First-principles data

HSE06 hybrid DFT run on rhombohedral dimolybdenum carbide (Mo₂C) [No. 166], (112̄0) surface plane, 7.4 Å thick layer finished: theoretical E_g = 0.00 eV; vs measured: bulk MoC0.5 (alloy, β, hexagonal, P63/mmc): band gap = 0 eV (a metal, no gap)
M06-SX run on monoclinic Sn₄Se₃S [No. 8] finished: theoretical E_g = 0.94 eV; vs measured: Sn4Se3S (alloy, Pnma): band gap = 0.99 eV (77 K)
HSE06 hybrid DFT run on rock-salt aluminum phosphide [No. 225] finished: theoretical E_g = 0.00 eV; vs measured: AlP (phase not stated): band gap = 2.5 eV (indirect, at low temperature)
r2SCAN meta-GGA run on trigonal Ce₂N₂Se(112̄0) surface [No. 164], 5.8 Å thick layer finished: theoretical E_g = 1.18 eV